crystal; space group; system; theory; result; lab value
ordered In0.5Ga1.5O3; #8; +1.5% [010] uniaxial strain; PBE; "cell parameter a 12.70 Å; lattice parameter b 3.225 Å; unit-cell edge length c 6.007 Å; volumetric mass density 5.817 g cm⁻³; nearest-neighbor distance averaged over all atoms 1.913 Å; shortest center-to-vertex distance in the O coordination polyhedron 1.844 Å"; -
ordered Ba0.5Sr0.5Fe2Se3; #38; alternating spin-up and spin-down (001) planes; PBE; "cell parameter a 5.336 Å; lattice parameter b 9.003 Å; unit-cell edge length c 12.27 Å; volumetric mass density 5.196 g cm⁻³; nearest-neighbor distance averaged over all atoms 2.577 Å"; -
orthorhombic PtSi; Pnma; -1.5% biaxial strain in the (010) plane; r²SCAN; "cell parameter a 5.527 Å; lattice parameter b 3.674 Å; unit-cell edge length c 5.869 Å; volumetric mass density 12.44 g cm⁻³; nearest-neighbor distance averaged over all atoms 2.407 Å; shortest center-to-vertex distance in the Pt coordination polyhedron 2.407 Å"; "PtSi (Pnma): a = 5.595, b = 3.603, c = 5.932 Å (diffraction, on the paper's own axes); unstrained PtSi (orthorhombic, Pnma): density 12.4 g/cm³ (298 K)"
Zn7SSe6; Imm2; +1.2% uniaxial strain along [100]; PBEsol; "cell parameter a 4.007 Å; lattice parameter b 27.73 Å; unit-cell edge length c 5.552 Å; volumetric mass density 5.188 g cm⁻³; nearest-neighbor distance averaged over all atoms 2.409 Å; shortest center-to-vertex distance in the S coordination polyhedron 2.332 Å"; -
La3ReO8; Cmcm; -; PBEsol; "cell parameter a 8.627 Å; lattice parameter b 12.33 Å; unit-cell edge length c 6.208 Å; volumetric mass density 7.351 g cm⁻³; nearest-neighbor distance averaged over all atoms 2.076 Å"; -
cubic lanthanum aluminum oxide; #221; -2.4% (111) biaxial strain; PBEsol; "cell parameter a 3.727 Å; volumetric mass density 6.867 g cm⁻³; nearest-neighbor distance averaged over all atoms 2.011 Å; shortest center-to-vertex distance in the O coordination polyhedron 1.863 Å; distance from oxygen to the furthest atom in its first coordination sphere 1.863 Å; out-of-plane strain ε⊥ for the (111) orientation 1.237 %"; "unstrained LaAlO3 (cubic, Pm-3m): a = 3.792 Å (cubic cell); unstrained LaAlO3 (rhombohedral perovskite, R-3c): density 6.51 g/cm³"
HfSn3O8; #47; -; PBE; "cell parameter a 3.232 Å; lattice parameter b 6.840 Å; unit-cell edge length c 6.867 Å; volumetric mass density 7.248 g cm⁻³; nearest-neighbor distance averaged over all atoms 2.092 Å; shortest center-to-vertex distance in the Hf coordination polyhedron 2.087 Å"; -
HfOs; #221; -1% (111) biaxial strain; PBE; "cell parameter a 3.243 Å; volumetric mass density 17.96 g cm⁻³; nearest-neighbor distance averaged over all atoms 2.796 Å; shortest center-to-vertex distance in the Os coordination polyhedron 2.796 Å; distance from osmium to the furthest atom in its first coordination sphere 2.844 Å; out-of-plane strain ε⊥ for the (111) orientation 0.904 %"; unstrained HfOs (Pm-3m): a = 3.239 Å (diffraction)